First-principles data

lanthanum iron silicide LaFe₂Si₂ (No. 139), (100) surface, 6.1 Å film
functional: GGA-PBE
remark: doubtful
WF: 3.92 eV

Zr4AuP (P4/mcc), (101) surface, 4.1 Å film
functional: GGA-PBEsol
average nearest-neighbor distance ⟨dNN⟩: 2.654 Å
extent of the slab's atomic coordinates along the surface normal: 2.513 Å
closest atom–atom distance: 2.585 Å

CoOPtSe (No. 160)
functional: GGA-PBE
volume per atom: 14.2 A^3/atom

C₂HfSi (No. 160), neutral vacancy on the C sublattice (next to 3 Hf and 1 Si), 28-atom cell
functional: PBE0@PBE
remark: doubtful
calculated widest band gap in the vicinity of the Fermi level: 1.264 eV

lithium beryllium arsenide LiBeAs (No. 129), (100) surface, 11.3 Å film
functional: DFT-LDA
calculated band-gap energy: 1.18 eV

vanadium niobium oxide VNbO₄ (No. 44)
functional: HSEsol
maximum local spin moment: 1.347 Bohr magnetons

molybdenum chromium nitride Mo₂CrN₃ (No. 155)
functional: PET-OMat-S (machine-learned potential)
formation energy from the elements: -0.49 eV atom⁻¹

BiSbSnTe₄ (No. 160), 2D form, 2 layers
functional: HSE
remark: doubtful
valence band maximum below the vacuum level: 4.94 eV

FeB-type titanium monosilicide (100) surface (No. 62), 12.8 Å film
functional: rev-vdW-DF2
DOS within ~0.2 eV of EF: 0.537 states/eV per atom

lead zirconium tin oxide Pb₂ZrSnO₆ (No. 99)
functional: HSE06@PBE
calculated band-gap energy: 3.45 eV

Ba₂ClP (112̄0) surface (No. 166), 4.6 Å film
functional: HSE06@PBE
calculated minimum direct band gap: 1.922 eV

rutile VO2 (P42/mnm), (100) surface, 9.1 Å film
functional: DFT-LDA
remark: doubtful
WF: 6.07 eV
lab value: VO2 (P21/c): work function = 4.81 eV

CrSiTe3 (R-3), Bi substituting for Si, 1 in 6
functional: r²SCAN
remark: doubtful: the moment doesn't fit the electron count, so bands are partly filled on this k-mesh
M_tot per cell: 17.88 Bohr magnetons
maximum local spin moment: 3.303 Bohr magnetons

AlGaInO₆Sc (No. 146)
functional: GGA-PBE
remark: doubtful: it includes the strain energy of another functional's geometry
formation energy from the elements: -2.39 eV atom⁻¹

rock-salt lithium chloride, neutral vacancy on the Cl sublattice, 32-atom cell, Li-rich
functional: PBE+D3
remark: doubtful: it includes the strain energy of another functional's geometry
defect formation energy: 1.01 eV

α-cristobalite SiO2 (P41212)
functional: HSE06@PBE
calculated minimum direct band gap: 7.409 eV
lab value: SiO2 (P42/mnm): optical gap = 8.75 eV (single crystal, 290 K, optical absorption threshold)

SnGe2Si3N8 (Pm), Sb substituting for Ge (site 1 of 2), 1 in 4
functional: PBEsol+D3(BJ)
remark: doubtful
M_tot per cell: 0.329 Bohr magnetons
maximum local spin moment: 0.053 Bohr magnetons

lanthanum copper indium oxide LaCu₂InO₄ (No. 12)
functional: GGA-PBE
Debye temperature from elastic constants: 284.9 K

indium gallium aluminum oxide InGaAl₂O₆ (No. 8), neutral vacancy on the O sublattice (next to 1 Ga), 30-atom cell
functional: GGA-PBE
displacement d_max of the most displaced host atom: 0.253 Å

C₁₂Nb₂Si₉Ta (No. 157)
functional: DFT-LDA
remark: doubtful: it includes the strain energy of another functional's geometry
excess enthalpy over a mechanical mixture of P3m1 TaSi₃C₄ and P3m1 NbSi₃C₄: 0.147 meV per atom

Sn2PtS4Se2 (C2/m)
functional: r²SCAN+D3(BJ)
volume per atom: 22.8 A^3/atom

CSiZr₂ (010) surface (No. 26), 15.1 Å film
functional: GGA-PBEsol
WF: 3.94 eV

Ge₅Si (112̄0) surface (No. 156), 4.0 Å film, hydrogen-capped
functional: RPBE
remark: doubtful: it includes the strain energy of another functional's geometry
E_surf with the bulk solid and H₂ molecules as reference states: 0.283 J/m^2

Laves phase Bi₂K, substitutional Sb impurity at the Bi site, 1 in 16
functional: DFT-LDA
substitution energy E_sub: 0.07 eV

TlBiS2 (R-3m), neutral Tl vacancy, 28-atom cell, from the pure elements
functional: PET-OMat-S (machine-learned potential)
defect formation energy: 0.99 eV

CoNi₂Al₃ intermetallic (No. 11), (010) surface, 8.0 Å film
functional: GGA-PBEsol
DOS within ~0.2 eV of EF: 0.536 states/eV per atom

cesium lead tin chloride Cs₂PbSnCl₆ (No. 123)
functional: HSE
calculated band-gap energy: 1.77 eV

zinc sulphide (No. 8), substitutional Cd impurity at the Zn site (site 2 of 5), 1 in 15
functional: vdW-DF-cx
remark: doubtful: it includes the strain energy of another functional's geometry
substitution energy E_sub: 0.49 eV

CdI2-type GeI2 (P-3m1)
functional: rSCAN
electron effective mass: 0.30 m_e

B2 AlIr
functional: GGA-PBE
remark: doubtful
DOS within ~0.4 eV of EF: 0.256 states/eV per atom

aluminum indium gallium arsenide AlIn₂Ga₃As₆ (No. 157)
functional: PBEsol+D3(BJ)
remark: doubtful: the gap is so narrow that the bands may be crossed or inverted
calculated minimum direct band gap: 0.016 eV

LuIn3 (Pm-3m)
functional: LAK
remark: doubtful
DOS within ~0.4 eV of EF: 0.346 states/eV per atom